Calculated properties

formula & symmetry & expt. & method & remark & calculated VBM–CBM gap [eV] \\
\hline
TaZn$_2$N$_3$ & Cmc2$_1$ & TaZn2N3 (alloy, P63mc): band gap 2.4 eV (film, UV-Vis absorption) & HSE06+D3 & - & 3.6 \\
Zr$_2$Hf$_3$Si$_4$ & P4$_1$2$_1$2 & - & DFT (r2SCAN) & - & 0.0 \\
Zr$_7$Ag$_{32}$SiSe$_{32}$ & I-42m & - & HSEsol & - & 1.6 \\
Y$_7$SbS$_5$ & Cmcm & - & r²SCAN+rVV10 & - & 0.0 \\
Sb2TeI & R-3m & - & r²SCAN+rVV10 & - & 0.4 \\
Ag2ZnSiTeS3 & Cm & - & evGW0 & - & 1.9 \\
Mn$_5$O$_8$ & C2/m & - & r²SCANh & - & 2.0 \\
HgLa$_2$O$_4$ & C2/m & - & hybrid DFT (HSE06) & - & 3.8 \\
CdMgBaSe$_3$ & Cmcm & - & hybrid DFT (HSE06) & - & 2.8 \\
BaSi2 & I41/amd & BaSi2 (phase not stated): band gap 1.3 eV (approximate value) & DFT (r2SCAN) & - & 0.0 \\
WKN$_2$ & I-42d & - & hybrid DFT (HSE06) & - & 0.0 \\
CuGa3(NO2)4(NO3)16 & C2 & - & hybrid DFT (HSE06) & - & 2.1 \\
TiPb$_3$O$_5$ & P2$_1$ & - & hybrid DFT (HSE06) & - & 3.6 \\
V$_4$Ag$_3$O$_{12}$ & P1 & - & hybrid DFT (HSE06) & - & 0.8 \\
Bi4Te5S & R-3m & - & hybrid DFT (HSE06) & - & 0.7 \\
Al$_2$Fe$_{21}$B$_6$ & Fm-3m & - & revTPSS & - & 0.0 \\
In$_{31}$AsSe$_{32}$S$_{16}$ & Cm & - & HSEsol & - & 1.9 \\
Nb$_2$Mg$_2$CuO$_8$ & C2/c & - & hybrid DFT (HSE06) & - & 3.9 \\
GaCu$_2$Se$_3$ & Cc & - & hybrid DFT (HSE06) & - & 0.0 \\
AlSiTe & R-3m & - & DD-r²SCANH with spin-orbit coupling & - & 1.8 \\
ZnSc2S4 & Fd-3m & band gap 2.07 eV (powder, diffuse reflectance) & an optimally tuned hybrid with spin-orbit coupling & - & 2.0 \\
Al3BN4 & Cm & - & TASK & - & 5.2 \\
Ge$_5$As$_2$Te$_8$ & P-3m1 & - & hybrid DFT (HSE06) & - & 0.2 \\
Bi3SbTe2 & C2/c & - & r²SCAN+rVV10 & - & 0.0 \\
Sn$_{15}$Zn$_{16}$RuAs$_{24}$N$_8$ & P1 & - & DFT (r2SCAN) & - & 0.0 \\
weberite-type U$_2$Ba$_2$O$_7$ & - & - & DFT (r2SCAN) & - & 1.4 \\
Bi8Se3 & R-3m & - & hybrid DFT (HSE06) & - & 0.0 \\
Zn$_{17}$Nb$_2$ & R-3m & - & DFT (r2SCAN) & - & 0.0 \\
sodium dimolybdate & P-1 & - & hybrid DFT (HSE06) & - & 4.7 \\
OsCo$_3$O$_8$ & Immm & - & DFT (r2SCAN) & - & 0.0 \\
Nb2Te2Se & C2/m & - & hybrid DFT (HSE06) & - & 0.0 \\
CsDyZnSe3 & No. 63 & - & r²SCAN+rVV10 & 4f levels left out & 2.5 \\